{"compound": "hexagonal BaVSe3", "space_group": "P63/mmc", "system": "spins ferromagnetic", "method": "MS2", "net magnetic moment μ [μB per atom]": 0.2}
{"compound": "Al2GaN3", "space_group": "P6_3mc", "system": "strained +3.6% in shear between [1-100] and [0001]", "method": "DFT-PBE", "effective mass of electrons [m_0]": 0.25}
{"compound": "zinc-blende BP", "system": "-3% strain applied along the [110] axis", "method": "PBE+D3", "remark": "doubtful", "calculated band-gap energy [eV]": 0.9, "experimental value": "unstrained BP (F-43m): band gap 2.0 eV (298 K)"}
{"compound": "NbVSe4", "space_group": "Cmmm", "system": "biaxially strained by -1% in the (001) plane", "method": "DFT (LDA)", "average DOS within approximately ±0.2 eV of the Fermi level [states/eV per atom]": 0.762, "highest spin magnetic moment among all atomic sites [μB]": 0.000}
{"compound": "LiMg2Mn3O8", "space_group": "R3m", "method": "DFT-PBEsol", "lattice parameter along the a axis [Å]": 5.728, "cell length c [Å]": 14.51, "volumetric mass density [g/cm^3]": 4.210, "nearest-neighbor distance averaged over all atoms [Å]": 1.920}
{"compound": "Mg2ZnO3", "space_group": "P-3m1", "system": "-0.5% uniaxial strain along [0001]", "method": "DFT-PBEsol", "remark": "without LO-TO splitting", "maximum zone-center phonon frequency (no LO-TO splitting) [cm⁻¹]": 616}
{"compound": "NiAs-type CrSe", "space_group": "P6_3/mmc", "system": "strained +5.4% in shear between [1-100] and [0001]", "method": "WC", "remark": "not the ground state", "calculated band-gap energy [eV]": 0.0}
{"compound": "SbTaP2I2", "space_group": "P-6m2", "system": "under 0.5 GPa pressure", "method": "DFT-PBEsol", "average DOS within approximately ±0.2 eV of the Fermi level [states/eV per atom]": 0.435}
{"compound": "NaSrIn3P4", "space_group": "P-43m", "method": "MS2", "remark": "doubtful: it includes the strain energy of another functional's geometry", "E_form [eV atom⁻¹]": -0.3}
{"compound": "ordered Sn0.625Ge0.375O", "space_group": "Cm", "method": "HSE06@PBE", "calculated band-gap energy [eV]": 2.2}
{"compound": "MoW2TaS8", "space_group": "P3m1", "system": "+1.5% strain applied along the [1-100] axis", "method": "r2SCAN+D3(BJ)", "average volume per atom [A^3/atom]": 18}
{"compound": "NaCl-type AlP", "method": "LAK", "average volume per atom [A^3/atom]": 16}
{"compound": "Sn2CuCoNb2", "space_group": "P3m1", "system": "+1.5% strain applied along the [1-100] axis", "method": "DFT-PBEsol", "mean lateral strain ε_lat [%]": -0.706}
{"compound": "ε-FeSi", "space_group": "P2_13", "method": "PBE+SOC", "remark": "doubtful: the gap is so narrow that the bands may be crossed or inverted", "calculated lowest direct bandgap [eV]": 0.145, "experimental value": "smallest direct gap 0.07 eV (cubic FeSi (B20), single crystal, 7 K, spectroscopic ellipsometry)"}
{"compound": "Mg2H2SiO5", "space_group": "Imm2", "method": "DFT-PBEsol", "effective mass of electrons [m_0]": 0.46}
{"compound": "Ti3Nb3C2N4", "space_group": "P3m1", "method": "MACE-MPA-0 (machine-learned potential)", "lowest zone-center optical phonon frequency (negative if imaginary) [cm⁻¹]": 84.82}
{"compound": "ZnCd2MgO4", "space_group": "Pm", "system": "strained +1.8% in shear between [100] and [010]", "method": "DFT-PBEsol", "strain energy [meV/atom]": 0.274, "shearing stress (τ) [GPa]": 0.474}
{"compound": "stannite-type CdCu2SiTe4", "system": "under uniaxial strain of +2.4% in the [110] direction, other dimensions fixed", "method": "DFT-PBEsol", "nearest-neighbor distance averaged over all atoms [Å]": 2.599, "shortest Si–X distance (X in the first shell) [Å]": 2.567, "distance from Si to its farthest first-shell neighbor [Å]": 2.575}
{"compound": "LiGaAsCl", "space_group": "I212121", "system": "at 6 GPa", "method": "DFT-r2SCAN", "average high-frequency dielectric constant": 6.247}
{"compound": "NbZrHf2O8", "space_group": "P-4m2", "system": "biaxially strained by +1% in the (110) plane", "method": "PET-OMAD-S (machine-learned potential)", "average volume per atom [A^3/atom]": 11}
{"compound": "TiW", "space_group": "P2_1/m", "system": "lattice parameters set to WMo values", "method": "DFT-PBEsol", "average DOS within approximately ±0.2 eV of the Fermi level [states/eV per atom]": 1.183, "mean magnitude of the group velocity on the Fermi surface [10⁵ m/s]": 3.419, "direction-averaged ωp [eV]": 5.630, "mean ρ0 × λ over crystal directions [10⁻¹⁶ Ω m²]": 6.841}
{"compound": "bcc Ru", "method": "DFT-r2SCAN", "average volume per atom [A^3/atom]": 14, "experimental value": "Ru (P63/mmc): volume 13.55 Å³/atom (diffraction)"}
{"compound": "ordered Ge0.5Si0.5O2", "space_group": "Cmmm", "method": "DFT-r2SCAN", "E_form [eV atom⁻¹]": -2.4}
{"compound": "ordered W0.5Mo0.5", "space_group": "Cmmm", "system": "biaxially strained by -3.6% in the (001) plane", "method": "RPBE", "average DOS within approximately ±0.2 eV of the Fermi level [states/eV per atom]": 0.568, "strain energy [meV/atom]": 67.70, "mean in-plane stress (negative in compression) [GPa]": -19.79}
{"compound": "PbCl2", "system": "two-dimensional crystal", "method": "HSE06@PBE", "valence band maximum below the vacuum level [eV]": 8.1}
{"compound": "fcc Co", "method": "DFT-r2SCAN", "net magnetic moment μ [μB per atom]": 1.8, "experimental value": "saturation moment per atom 1.7 μB (close-packed cubic)"}
{"compound": "zinc-blende AlAs", "method": "DFT-r2SCAN", "E_form [eV atom⁻¹]": -0.6, "experimental value": "formation enthalpy -116.32 kJ/mol (298.15 K)"}
{"compound": "ordered GaP0.6As0.4", "space_group": "R3m", "method": "PBEsol+D3(BJ)", "average volume per atom [A^3/atom]": 21}
{"compound": "ordered Hf0.5Ti0.5O2", "space_group": "P2_1/c", "method": "DFT-PBEsol", "remark": "doubtful", "lowest zone-center optical phonon frequency (negative if imaginary) [cm⁻¹]": -152.4}
{"compound": "ScLaO3", "space_group": "R-3c", "method": "DFT-r2SCAN", "volumetric mass density [g/cm^3]": 5.766, "nearest-neighbor distance averaged over all atoms [Å]": 2.149, "lattice parameter along the a axis [Å]": 5.774, "cell length c [Å]": 13.88, "Sc-site bond length averaged over the 6 nearest neighbours [Å]": 2.096, "experimental value": "ScLaO3 (perovskite, Pnma): density 5.786 g/cm³ (from unit-cell volume)"}
{"compound": "YLaTaNbO8", "space_group": "P2", "method": "DFT-r2SCAN", "orientationally averaged effective hole mass (harmonic average) [m_0]": 2.144}
{"compound": "HfS2", "system": "two-dimensional crystal", "method": "PW91", "calculated band-gap energy [eV]": 1.3}